Simulation summary

calcite CaCO3 (R-3c) was studied in PBEsol, where its calculated smallest direct gap equals 5.097 eV.
boron nitride (#216) ((001) plane strained biaxially by -3%) was studied in PBE, where its energy relative to the unstrained cell equals 31.29 meV/atom and its mean in-plane stress, positive in tension equals -29.10 GPa.
Within AM05, hcp rhenium (#194) is found to have a calculated band gap of 0.00 eV. In the lab, it shows a band gap of 0 eV (a metal, no gap).
Within LAK, Li2AuGa (#216) is found to have a calculated band gap of 0.00 eV.
magnesium orthosilicate (#227) (+2.4% uniaxial deformation along [001]) was studied in PET-OMAD-S (machine-learned potential), where its mean lattice thermal conductivity at 300 K equals 25.70 W/(m K), its lattice thermal conductivity across the c axis at 300 K equals 27.44 W/(m K), its lattice thermal conductivity along the c axis at 300 K equals 22.24 W/(m K) and its mean lattice thermal conductivity at 300 K with a single isotope of each element equals 26.36 W/(m K). Experimentally, unstrained Mg2SiO4 (forsterite, Pnma) has a thermal conductivity of 5.1 W/(m K) (average value), a thermal conductivity of 3 W/(m K) (ceramic, approximate typical value) and a thermal conductivity of 5.06 W/(m K).
body-centered cubic tantalum ((001) plane strained biaxially by +1.5%) was studied in PBEsol, where its resistivity times mean free path, ρλ (in the basal plane) equals 4.294 10⁻¹⁶ Ω m², its resistivity times mean free path, ρλ (along c) equals 3.963 10⁻¹⁶ Ω m², its energy relative to the unstrained cell equals 5.911 meV/atom and its mean in-plane stress, positive in tension equals 3.463 GPa.
Within SevenNet-0 (machine-learned potential), Hf2Pd (#139) ((001) plane strained biaxially by +1%) (remark: without LO-TO splitting) is found to have a top optical phonon of 151 cm-1.
AlB2-type scandium diboride (#191) (at 5 GPa) was studied in PBEsol, where its calculated band gap equals 0.00 eV. When ScB2 (P6/mmm) at ambient pressure is measured, the band gap is 0 eV (a metal, no gap).
Within PBEsol, LaPd (#63) (remark: without LO-TO splitting) is found to have a top optical phonon of 125 cm-1.
bcc lithium ((001) plane strained biaxially by -4.5%) was studied in r2SCAN, where its density of states within about 0.2 eV of the Fermi level equals 0.450 states/eV per atom, its mean Fermi velocity equals 9.031 10⁵ m/s, its Drude plasma energy (mean over directions) equals 6.921 eV, its Drude plasma energy (in the basal plane) equals 6.944 eV, its Drude plasma energy (along c) equals 6.876 eV and its resistivity times mean free path, ρλ (mean over directions) equals 9.674 10⁻¹⁶ Ω m². Experiment gives unstrained Li (Im-3m) a plasma energy of 6.4 eV (Drude fit to optical data) and a plasma energy of 6.4 eV (by fitting optical data).
cubic boron arsenide (at 5 GPa) was studied in PBE+D3, where its volume equals 13.3 Å³/atom. Measurements on BAs (F-43m) at ambient pressure find a volume of 13.63 Å³/atom (diffraction).
Within rev-vdW-DF2, LiBGeO4 (I-4) (at 6 GPa) is found to have a calculated smallest direct gap of 5.119 eV.
TaWSi4 (P4/mmm) was studied in r2SCAN, where its volume equals 13.9 Å³/atom.
Within PBEsol, CsRb2I3 (#164) is found to have a volume of 43.0 Å³/atom.
WTa2Pt (#123) was studied in r2SCAN, where its density of states within about 0.2 eV of the Fermi level equals 0.733 states/eV per atom, its mean Fermi velocity equals 4.052 10⁵ m/s, its shear modulus (Hill average) equals 87.82 GPa, its Young's modulus (Hill average) equals 236.7 GPa, its elastic constant C11 equals 371.9 GPa and its elastic constant C12 equals 172.3 GPa.
Within r2SCAN, PtTe (#187) (in the ZrTe lattice) is found to have a density of states within about 0.2 eV of the Fermi level of 0.676 states/eV per atom, a mean Fermi velocity of 5.138 10⁵ m/s, a Drude plasma energy (mean over directions) of 5.950 eV, a Drude plasma energy (in the basal plane) of 5.684 eV, a Drude plasma energy (along c) of 6.449 eV and a resistivity times mean free path, ρλ (mean over directions) of 9.567 10⁻¹⁶ Ω m².
Within PBEsol, fcc calcium (at 3 GPa) is found to have a Poisson's ratio (Hill average) of 0.358, a longitudinal speed of sound in a polycrystal of 4.441 km/s, a transverse speed of sound in a polycrystal of 2.089 km/s and an elastic Debye temperature of 213.3 K. As measured, Ca (Fm-3m) at ambient pressure has a Poisson's ratio of 0.305, a transverse speed of sound of 2.49 km/s and a Debye temperature of 230 K (compiled low-temperature limit). As measured, Ca (fcc (A1), Fm-3m) at ambient pressure has a longitudinal speed of sound of 4180 m/s (348 K).
Li2PdO2 (Immm) (-1.5% uniaxial strain along [010]) was studied in PBEsol, where its bulk modulus equals 104 GPa.
ordered Al0.25In0.75P (#215) was studied in PET-OMAD-S (machine-learned potential), where its mean lattice thermal conductivity at 300 K equals 31.00 W/(m K) and its mean lattice thermal conductivity at 300 K with a single isotope of each element equals 31.19 W/(m K).
zinc-blende cadmium telluride ((110) plane strained biaxially by -0.5%) was studied in PBEsol+D3, where its calculated smallest direct gap equals 0.596 eV. Experiment gives unstrained CdTe (β, F-43m) a band gap of 1.44 eV (300 K).
Within r2SCAN, SrAl4 (#139) is found to have a lowest optical phonon at the zone centre (negative if imaginary) of 70.01 cm⁻¹, a resistivity from phonons at 300 K (in the basal plane) of 16.71 μΩ cm, a resistivity from phonons at 300 K (along c) of 60.48 μΩ cm, an electron-phonon coupling constant λ of 0.358 and an electrons' mean free path at 300 K of 10.88 nm.
NaCl-type tin antimonide was studied in r2SCAN, where its bulk modulus equals 57 GPa.
AlBAs2 (#160) (at 10 GPa) was studied in PBEsol, where its lowest optical phonon at the zone centre (negative if imaginary) equals 68.99 cm⁻¹.
KLaTe2 (#166) was studied in LDA, where its hole mass (harmonic mean over directions) equals 0.445 m_e.